DFT results

GW (G0W0 from PBE) run on MgTiO3 (P4mm), on the lattice of MgHfO3 finished: calculated band gap = 4.43 eV [expt.: unstrained MgTiO3 (R-3): band gap = 3.7 eV (298 K)]
BLYP run on HfTi2N (Cmmm) finished: calculated band gap = 0.00 eV
HSE06 run on nickel zinc silicide Ni₂ZnSi₂ (C2/m, #12) finished: calculated band gap = 0.00 eV
LDA run on V₂Zr₂CN₃ (Cmmm, #65), in the unit cell of Ti₂V₂CN₃ finished: calculated band gap = 0.00 eV
LDA run on SnGeS₂Se₂, 2D sheet finished: calculated band gap = 0.33 eV
GW (G0W0 from r²SCAN) run on BiScSrBaO₆ (R3, #146) finished: calculated band gap = 4.15 eV
GW (G0W0 from HSE06) run on HNiOCl (Cm, #8), magnetic configuration: parallel finished: calculated band gap = 5.98 eV
HSE06 run on Mg₆S₂SeTe₃ (P3m1, #156) finished: calculated band gap = 2.43 eV
LDA run on copper selenide Cu₂Se₃ (R3̄m, #166) finished: calculated band gap = 0.00 eV
rev-vdW-DF2 run on V₃S₂Se₄ (P3m1, #156) finished: calculated band gap = 0.00 eV
HSE06 run on lead tin selenide Pb₅SnSe₆ (P3̄m1, #164), +1% uniaxial strain parallel to [0001] finished: calculated band gap = 0.53 eV
HISS run on bismuth lead fluoride BiPbF₇ (P1̄, #2) finished: calculated band gap = 3.15 eV
evGW@r²SCAN run on tetragonal perovskite NbKO₃ finished: calculated band gap = 3.51 eV
HSE06+D3(BJ) run on CdI2-type TiTe₂ finished: calculated band gap = 0.00 eV [expt.: band gap = 0 eV (metallic, no gap)]
HSE06 run on Al₂In₂NAs₃ (Amm2, #38), [100]–[001] shear strain: +4.5% finished: calculated band gap = 0.00 eV
PBE0 run on Al₅InAs₄Sb₂ (P3m1, #156) finished: calculated band gap = 1.04 eV
v2-sregTM run on TaCoNiAl (F-43m) finished: calculated band gap = 0.00 eV
mTASK run on Hf3ZrS8 (R-3m) finished: calculated band gap = 1.91 eV
r2SCAN run on Ru-Cu-Al compound RuCu₂Al₄ (Cmmm, #65) finished: calculated band gap = 0.00 eV
HSE06 run on TiSn3Se8, sheet, -0.75% uniaxial strain in its plane, at right angles to a shortest lattice vector finished: calculated band gap = 0.60 eV
r²SCAN+rVV10 run on Ta-Zn-Pd compound TaZnPd₆ (P6̄m2, #187) finished: calculated band gap = 0.00 eV
r2SCAN run on sodium lanthanum titanium oxide NaLaTi₂O₆ (P4/mmm, #123), under biaxial strain of -1% in the (100) plane finished: calculated band gap = 2.40 eV
PBEsol run on strontium nickel oxide SrNiO₃ (P6₃mc, #186), under biaxial strain of -2.25% in the (112̄0) plane finished: calculated band gap = 1.02 eV
MS1 run on SrYZn2Ga2 (P-3m1) finished: calculated band gap = 0.00 eV
PBEsol run on Ti₃SbO₂ (P3̄m1, #164), pressurized to 12 GPa finished: calculated band gap = 0.00 eV
HSE06 run on B₄NPAs₂ (P4̄m2, #115) finished: calculated band gap = 1.22 eV
PBEsol run on cesium indium chromium chloride Cs₂InCrCl₆ (Fm3̄m, #225), in the unit cell of Cs₂InCrBr₆ finished: calculated band gap = 1.49 eV
r2SCAN run on Ti-Co-Ni compound TiCo₄Ni (F4̄3m, #216) (remark: doubtful) finished: calculated band gap = 0.00 eV
PBEsol run on sodium actinium iron hydride NaAcFeH₆ (P3m1, #156) finished: calculated band gap = 0.64 eV
HSE06 run on holmium thallium selenide HoTlSe₂ (R3̄m, #166) (remark: doubtful) finished: calculated band gap = 1.41 eV
HSE06 run on HgMgGe₂As₄ (I4̄, #82) finished: calculated band gap = 0.67 eV
HSE06 run on palladium gold telluride Pd₂AuTe₆ (P3̄1m, #162), ordered P3̄1m structure with 33% unlike-atom pairs finished: calculated band gap = 0.00 eV